Calculated properties

| formula | symmetry | system | experiment | functional | remark | result |
|---|---|---|---|---|---|---|
| PbAuPt2La4 | Pmm2 | - | - | HSE06 | doubtful: it includes the strain energy of another functional's geometry | E_mix (ref. La4Au3Pb and La4Pt3Pb, both Pmm2) 13.82 meV/atom |
| Co6Hf2B | Fm-3m | - | - | PET-OMat-S (machine-learned potential) | - | aggregate compressional wave velocity V_P 5.426 km/s; S-wave velocity of the polycrystalline material 2.976 km/s; Debye temperature derived from elastic moduli 433.9 K |
| NiCo3 | Pm-3m | - | - | mBEEF | - | total magnetic moment per atom 1.56 μB per atom |
| ordered RbNa0.5Li0.5Te | P-4m2 | - | - | GGA-PBEsol | - | cell volume per atom 34.1 Å³ per atom |
| Zn2PtCa(11-20) slab | R3m | 8.7 Å slab | - | MVS | - | D(E) averaged from about 0.2 eV below to about 0.2 eV above E_F 0.474 states/eV per atom |
| In3Ag8Au | P3m1 | Li substitutional on Ag (site 7 of 8), 1 in every 32 substituted | - | HSE06 | - | energy of substitution -0.55 eV |
| ScYB4 | P6/mmm | Ca substitutional on Y, 1 in every 9 substituted | - | r²SCAN+rVV10 | - | energy of substitution 1.33 eV |
| In5YCa4 | P4/mmm | - | - | SevenNet-l3i5 (machine-learned potential) | - | E_form -0.49 eV per atom |
| CuKTe(11-20) slab | P-6m2 | 11.0 Å slab | - | r²SCAN | - | surface energy γ 0.38 J/m2 |
| CoIrSr2Si2 | P-4m2 | Fe substitutional on Ir, 1 in every 4 substituted | - | PET-OMat-S (machine-learned potential) | - | energy of substitution 1.13 eV |
| LaGe2NbO8 | I-4 | neutral Ge vacancy (site 2 of 2), 60-atom cell | - | r²SCAN | - | average outward breathing displacement of the defect's nearest neighbours 0.123 Å; maximum atomic displacement in the host lattice 0.856 Å |
| Ta2WMo2S10 | Cm | - | - | HSE06+D3(BJ) | doubtful: it includes the strain energy of another functional's geometry | E_form -1.12 eV per atom |
| ReTaSi(10-10) slab | P-62m | 11.8 Å slab | bulk ReTaSi (Ima2): band gap = 0 eV (a metal, no gap) | GGA-PBEsol | - | theoretical energy band gap 0.00 eV |
| LuCa2SbO6 | R-3 | - | - | r²SCAN+D4 | - | average electron effective mass 0.41 m₀ |
| Cu3NiPt2 | I41/amd | - | - | r²SCAN | - | D(E) averaged from about 0.4 eV below to about 0.4 eV above E_F 0.846 states/eV per atom |
| La2PtCu3Al4 | P-4m2 | Si substituting for Al (site 2 of 3), 1 in 16 | - | rev-vdW-DF2 | - | D(E) averaged from about 0.4 eV below to about 0.4 eV above E_F 0.616 states/eV per atom |
| Ag3CrS4 | I-42m | As substitutional on S, 1 in every 16 substituted | - | vdW-DF-C09 | - | D(E) averaged from about 0.4 eV below to about 0.4 eV above E_F 0.376 states/eV per atom; spin polarization P close to the Fermi level 48.57 %; total magnetic moment per cell 3.183 Bohr magnetons; maximum atom-resolved spin moment 1.275 Bohr magnetons |
| stannite Ag2CdGeSe4 | I-42m | - | - | HISS+SOC | - | theoretical E_g (direct) 1.160 eV |
| InCuCa | P-62m | - | - | r²SCAN+SOC | doubtful: it includes the strain energy of another functional's geometry | E_form -0.34 eV per atom |
| In3Pd12W | P4/mmm | neutral In antisite on the Pd site (site 1 of 5), 32-atom supercell, elemental reference states | - | r²SCAN | - | E_f 0.82 eV |
| A15 Nb3Te | - | Re substitutional on Nb, 1 in every 24 substituted | - | HSE03 | - | D(E) averaged from about 0.4 eV below to about 0.4 eV above E_F 0.461 states/eV per atom |
| copper(II) hexafluorozirconate(0 0 1) slab | C2/m | 12.4 Å slab | - | r²SCAN | - | theoretical energy band gap 0.83 eV |
| TlSbO4(0 1 0) slab | Cmmm | 10.8 Å slab | - | WC | - | E_vac − E_VBM 7.31 eV |
| Zn4NiRh3 | P4/mmm | Ag substitutional on Rh (8-fold site), 1 in every 12 substituted | - | r²SCAN+SOC | doubtful | D(E) averaged from about 0.4 eV below to about 0.4 eV above E_F 0.482 states/eV per atom |
| GaAl5Sr | P4mm | - | - | r²SCAN | - | theoretical density 3.224 g/cm³; avg. NN distance r_NN 2.669 Å; lattice parameter along the a axis 4.314 Å; lattice parameter c 8.089 Å; mean bond length at the Ga site for 3-fold coordination 2.590 Å; mean bond length at the Al site for 3-fold coordination 2.601 Å |
| AlIn5As3Sb3 | Amm2 | neutral Al antisite on the Sb site (6-fold site), 24-atom simulation cell | - | r²SCAN | - | D(E) averaged from about 0.4 eV below to about 0.4 eV above E_F 0.379 states/eV per atom |
| AgGaSTe | I212121 | Ge substituting for Ga, 25% Ge | - | r²SCAN | - | lattice parameter along the a axis 5.933 Å; b-axis length 6.262 Å; lattice parameter c 11.30 Å; average bond length at the dopant site (4 nearest neighbors) 2.574 Å; ΔV_atom/V_atom 2.002 % |
| Cu5Ni2Co(11-20) slab | R3m | 3.7 Å slab | - | r²SCAN | - | work function Φ 4.36 eV |
| GST-124 | Pbam | - | - | SCAN | - | theoretical highest occupied to lowest unoccupied eigenvalue gap 0.066 eV |
| HgRh2IrLa2 | C2/m | - | - | r²SCAN+SOC | doubtful: it includes the strain energy of another functional's geometry | E_form -0.62 eV per atom |
| Mn3Sb | - | (111) film, approximately 9 Å thick, with Rh on the outermost Mn sites | - | HSE06 | - | total magnetic moment per atom 1.39 μB per atom |
| Ni3Ru4 | - | (100) film, approximately 8 Å thick, {221} in cubic notation, with iridium replacing the outermost ruthenium | - | optB86b-vdW | - | D(E) averaged from about 0.2 eV below to about 0.2 eV above E_F 1.442 states/eV per atom |